Computed values

DFT-PBE gives the (100) surface of IrO2 (space group P42/mnm) (4.5 Å film) a density of electronic states g(E) within roughly 0.2 eV on either side of the Fermi level of 0.909 states/eV per atom.
DFT (LDA) predicts that a sheet of MoTe2 (space group P21/m) (2 layers) has an electron work function of 4.80 eV. Experimentally, MoTe2 (1T' (monoclinic), P21/m) has a work function of 4.5 eV (film, UPS).
DFT (r2SCAN) predicts that the (010) surface of orthorhombic MgSiN2 (space group Pna21) (16.2 Å film) has an IP of 5.66 eV.
DFT (r2SCAN) gives hexagonal YSc3B8 (space group P6/mmm) a crystallographic density Dx of 4.036 g/cm^3, an average distance from each atom to its closest neighbor of 2.059 Å, a lattice parameter a of 6.376 Å, a c-axis lattice parameter of 3.626 Å, an average distance from Sc to its 12 nearest neighbors of 2.574 Å and an average distance from Y to its 12 nearest neighbors of 2.614 Å.